Computed values

cubic perovskite cesium lead tribromide
functional: r²SCAN
calculated electronic band gap: 2.03 eV

rhombohedral Ta7Fe6 (space group R-3m)
functional: r²SCAN
bulk modulus B: 202 GPa

rhombohedral La3BiO6 (space group R-3)
functional: r²SCAN
average voltage vs. Li down to 1.5 V: 1.81 V
Li storage capacity down to 1.5 V: 111 mAh/g
relative volume change upon reaction with lithium down to 1.5 V: 8 %
capacity fraction attributable to Bi if fully reduced: 100 %

tetragonal MnIn3 (space group P42/mnm)
functional: r²SCAN
largest site-resolved magnetic moment: 3.44 μ_B
saturation magnetisation μ_0M_s: 0.00 T
magnitude of the spin polarization at the Fermi level: 0.00 %
ferromagnetic stabilization energy relative to the lowest competing magnetic order: -216.7 meV per magnetic atom

rhombohedral Pt3In4 (space group R-3m)
functional: r²SCAN
enthalpy of formation: -0.56 eV atom⁻¹

α-Sr2VO4 (space group I4/mmm)
functional: r²SCAN
bulk modulus B: 148 GPa
expt.: bulk modulus = 135 GPa (powder, Vinet fit)

FeCo7 (space group Im-3m)
functional: r²SCAN
mass density: 8.79 g/cm^3
energy above the lowest-energy combination of other phases: 4 meV/atom
cohesion energy: 4.77 eV atom⁻¹
DOS at EF: 0.83 per eV per atom

quaternary Heusler MnFeCoGe
functional: the RPA on formation and cohesion (on r2SCAN's orbitals)
RPA atomization energy per atom: 3.80 eV atom⁻¹

stannite-type AZTS
functional: r²SCAN
net magnetization: 0.00 μ_B/atom

chalcopyrite lithium indium ditelluride, (110)-oriented surface
functional: r2SCAN+rVV10
ionization potential (IP): 5.85 eV

HfZrSb (space group I4/mmm)
functional: r²SCAN
bulk modulus B: 119 GPa

cubic SrVO3
functional: PBEsol+DMFT at 600 K
magnetic-ion character at the poorer band edge in DMFT, set to 0 if gapless or if a wide band determines the gap: 0.00 %

tetragonal Sr2FeAlO6 (space group P4/mmm)
functional: LDA, by the generalised Bloch theorem
energy lowering from the most stable collinear to a spiral spin structure, calculated with generalised Bloch boundary conditions: 0.0 meV per magnetic atom

Fe3CoGa (space group R-3m), (01-15) surface
functional: r²SCAN
E_surf: 2.27 J m⁻²

tetragonal PbB2Se4 (space group I422)
functional: HSE06+D3
calculated Eg^dir: 2.81 eV
mass density: 6.15 g/cm^3
energy above the lowest-energy combination of other phases: 23 meV/atom

AgAlSnTe4 (space group I-4)
functional: r2SCAN+rVV10
average volume per atom: 33.1 Å³/atom

Li2Cu2ZrSe4 (space group I-42m)
functional: the RPA on the volume (on r2SCAN's orbitals)
RPA equilibrium volume: 22.52 Å³/atom

cubic TiMn (space group Pm-3m), treated as non-magnetic
functional: r²SCAN
enthalpy of formation: -0.03 eV atom⁻¹

HfWN2 (space group P4/mmm)
functional: r²SCAN
remark: the magnetic order is undecided
largest site-resolved magnetic moment: 0.26 μ_B
saturation magnetisation μ_0M_s: 0.00 T
magnitude of the spin polarization at the Fermi level: 0.00 %
ferromagnetic stabilization energy relative to the lowest competing magnetic order: -1 meV per magnetic atom

rhombohedral RbIrS2 (space group R-3m)
functional: r²SCAN
enthalpy of formation: -0.84 eV atom⁻¹

hexagonal dicobalt germanide (space group P63/mmc)
functional: r²SCAN
largest site-resolved magnetic moment: 1.57 μ_B
saturation magnetisation μ_0M_s: 0.00 T
magnitude of the spin polarization at the Fermi level: 0.00 %
ferromagnetic stabilization energy relative to the lowest competing magnetic order: -34 meV per magnetic atom

ZrTa2C3 (space group Immm)
functional: PBEsol+DMFT at 600 K with a fixed double counting, paramagnetic
DMFT bandgap Eg in the PM phase: 0.0 eV
DMFT quasiparticle mass enhancement m*/mb: 1.03
DMFT-calculated electronic heat capacity coefficient per f.u.: 4.2 mJ/(mol K²)
equal-time local moment from DMFT: 1.615 μ_B
local magnetic moment at long times in dynamical mean-field theory: 0.03 μ_B

orthorhombic Sr2Sc2O5 (space group Ima2)
functional: r²SCAN
bulk modulus B: 115 GPa

Ce3Ta2N6 (space group I4/mmm)
functional: r²SCAN
remark: the magnetic order is undecided
net magnetization: 0.28 μ_B/atom